First-principles data

Crystal  Space group  Case  experiment  Functional  Remark  Calculated band gap [eV]
yttrium gold antimonide (Y3Au3Sb4)  I-43d  +2.4% biaxial strain in (001), no Poisson relaxation  -  GGA-PBEsol  -  0.55
BaHgF2Cl2  R-3m  -  -  PBE+D3(BJ)  -  2.28
zinc metatitanate (ZnTiO3)  Pna2_1  -  ZnTiO3 (R-3): band gap 3.1 eV  r²SCAN  -  3.20
rock-salt tin telluride  -  -  band gap 0.18 eV (rock salt)  r²SCAN  doubtful: the gap is so narrow that the bands may be crossed or inverted  0.13
HfSi5N8  I-4  cell parameters taken from GeSi5N8  -  GFN1-xTB (tight binding)  -  2.07
ZrGeSiO6  P2  cell parameters taken from TiGeSiO6  -  r²SCAN  -  5.33
BAlAsSb  R3m  -  -  HSE  -  0.00
lithium copper oxide (Li3CuO3)  P4_2/mnm  biaxially strained by -3% in the (001) plane  Li3CuO3 (phase not stated): band gap 0.88 eV (298 K, n-type)  B3LYP  -  3.06
intermetallic Au5Cu3Sn8  C2/m  biaxially strained by -1.5% in the (001) plane  -  GGA-PBE  -  0.00
MgCdZn2O4  Amm2  +0.75% uniaxial strain along [010]  -  PBE+D4  -  0.71
strontium hafnium tin oxide (Sr2HfSnO6)  P4/mmm  at 6 GPa  -  revPBE  -  4.30
intermetallic NbMoAl4  F222  at 10 GPa  -  revTPSS  -  0.00
molybdenum cobalt silicide (MoCoSi)  P-62m  +0.75% uniaxial strain parallel to [11-20]  -  GGA-PBE  -  0.00
Mn2AlP2  Cmmm  -  -  LDA  -  0.00
cobalt nickel ruthenium silicide (CoNi2RuSi4)  Pm  at 6 GPa  -  r²SCAN  -  0.00
AlBN2  Pm  biaxially strained by +2.4% in the (001) plane  -  GW (G0W0@PBE)  -  3.16
Al2BN3  P3m1  -  -  r²SCAN  -  5.00
intermetallic MoRh  P-6m2  -  MoRh (phase not stated): band gap 0 eV (a metal, no gap)  GGA-PBE  -  0.00
lanthanum iron hafnium sulfide (La2FeHfS6)  Fm-3m  -  -  MS2  -  0.72
Hg2SSe  P3m1  -  -  r²SCANh  doubtful: the k-mesh, or the interpolation on it, may be too coarse  0.25
Al4TeSeS2  P3m1  at 1.5 GPa  -  HSE06@PBE  -  1.03
Al4P3As  Amm2  -  -  GGA-PBE  -  1.35
anatase hafnium oxide  -  -  HfO2 (amorphous): band gap 5.7 eV (electron energy loss spectroscopy)  PBE0@PBE  -  6.97
yttrium scandium aluminum nitride (YScAlN3)  P3m1  -  -  LDA  -  0.22